Computed values

crystal & space group & case & theory & remark & result & experiment \\
\hline
Ga2O6SrZr & #155 & - & HSE06@PBE & - & computed minimum direct energy gap 5.112 eV & - \\
Al2CoRu & #123 & under 6 GPa & PET-OMat-S (machine-learned potential) & - & cell volume per atom 12.3 Å³/atom & - \\
Al3O8ScZn2 & #8 & - & DFT-PBEsol & - & density 4.337 g/cm3; average nearest-neighbor distance ⟨dNN⟩ 1.914 Å; lattice constant a 17.25 Å; b 3.129 Å; cell parameter along the c axis 5.485 Å; β angle of the conventional unit cell 95.82 degrees & - \\
C3Fe17Sc2 & #166 & - & DFT-PBEsol & - & magnetic moment 1.31 μ_B/atom & - \\
ordered Hf0.5Zr0.25Ti0.25S0.5Se1.5 & #8 & - & r2SCAN+D3(BJ) & - & shortest center-to-vertex distance in the Hf coordination polyhedron 2.533 Å; first-shell Hf bond distance (max.) 2.660 Å & - \\
Li7Mg & #187 & (0001) in-plane biaxial strain of +0.8% & DFT (LDA) & doubtful: the k-mesh, or the interpolation on it, may be too coarse & cell volume per atom 19.1 Å³/atom & - \\
ordered Sn1.5Ge0.5C & #156 & - & PET-OMat-S (machine-learned potential) & - & cell volume per atom 20.3 Å³/atom & - \\
Ga3PAs2 & P3m1 & - & PET-OMAD-S (machine-learned potential) & - & bulk modulus 68 GPa & - \\
VTe & Cmcm & - & DFT-HSE06 & - & magnetic moment 0.00 μ_B/atom & - \\
HgI4Pb & #156 & - & PBEsol+D3 & - & effective mass of electrons 0.47 mₑ & - \\
BeGeS3 & #160 & - & PBE+D3(BJ) & - & effective mass of electrons 0.35 mₑ & - \\
ordered Mg0.5Zn0.5HfO3 & #146 & under 6 GPa & DFT-PBE & - & computed minimum direct energy gap 4.845 eV & - \\
TiSiO4 (titanium orthosilicate) & #216 & - & DFT-PBE & - & cell volume per atom 21.1 Å³/atom & - \\
LuIn2Ga & P4/mmm & - & DFT-PBE & - & formation energy from the elements -0.36 eV/atom & - \\
BiFe2LaO6 & #146 & (0001)-layered antiferromagnetic order & DFT (LDA) & - & maximum atom-resolved spin moment 3.770 μ_B & - \\
Co3O4 & Fd-3m & - & DFT-PBE & doubtful & cell volume per atom 9.3 Å³/atom & volume = 9.43 Å³/atom (296 K, diffraction) \\
YTaO4 & I-4m2 & - & DFT-r2SCAN & - & hole effective mass (harmonic mean over directions) 2.827 mₑ & - \\
ilmenite nickel(II) titanate & #148 & uniaxial strain ε = +1.2% along [1-100] & DFT-PBE & - & magnetic moment 0.40 μ_B/atom & unstrained NiTiO3 (R-3): saturation moment per atom = 0.446 μB (in a saturating field, 1.5 K, pulsed-field magnetisation) \\
LaSc3N4 & Cmmm & - & DFT-r2SCAN & - & Debye temperature from elastic constants 659.9 K & - \\
NbSe2 (niobium diselenide) & #194 & under 1 GPa & DFT (LDA) & - & DOS within ~0.2 eV of EF 0.837 states/eV per atom & - \\
Cu2InO4Sc & #149 & - & MACE-MPA-0+D3(BJ) (machine-learned potential) & - & formation energy from the elements -1.87 eV/atom & - \\
Th3Ge2 & P4/mbm & -2.25% biaxial strain in the (001) plane, other dimensions held & DFT-r2SCAN & - & DOS within ~0.2 eV of EF 0.796 states/eV per atom; strain energy 17.54 meV per atom; mean in-plane normal stress in the tension-positive convention -5.013 GPa & - \\
GeSc2Te4 & I-4m2 & - & PET-OMat-S (machine-learned potential) & - & lowest zone-center optical phonon frequency (negative if imaginary) -50.14 cm^-1 & - \\
Hf2CSi & Pmm2 & - & DFT-r2SCAN & - & DOS within ~0.2 eV of EF 0.342 states/eV per atom; ⟨vF⟩ 3.196 10⁵ m/s & - \\
Co2FN & #115 & - & PET-MAD-S 1.6 (machine-learned potential) & - & bulk modulus 149 GPa & - \\
ordered Ga0.8In0.2N & #166 & - & DFT-r2SCAN & - & formation energy from the elements -0.08 eV/atom & - \\
InN (indium(III) nitride) & - & (0001) in-plane biaxial strain of +2% & GFN1-xTB (tight binding) & - & strain energy 5.633 meV per atom; mean in-plane normal stress in the tension-positive convention 2.531 GPa & - \\
BiSbSeTe2 & - & atomically thin sheet & HSE06@PBE & doubtful & ionization energy 5.13 eV & - \\
ordered ZnSe0.5Te0.5 & #115 & uniaxial strain ε = +2% along [110] & Stillinger-Weber (force field) & without LO-TO splitting & ω_max(Γ) 312 cm^-1 & - \\
SrAs2O6 & P-31m & - & DFT-PBE & - & effective mass of electrons 0.45 mₑ & - \\
ZnSiN2 & R3m & - & PET-OMAD-S (machine-learned potential) & - & elastic tensor component C44 74.80 GPa & - \\
layered LiO2Ti & - & - & DFT-PBEsol & - & density 4.069 g/cm3; average nearest-neighbor distance ⟨dNN⟩ 2.055 Å; lattice constant a 2.878 Å; cell parameter along the c axis 14.82 Å; Ti-site bond length averaged over the 6 nearest neighbours 2.040 Å & LiO2Ti (Fm-3m): density = 3.8 g/cm³ (powder, cubic, disordered Li and Ti) \\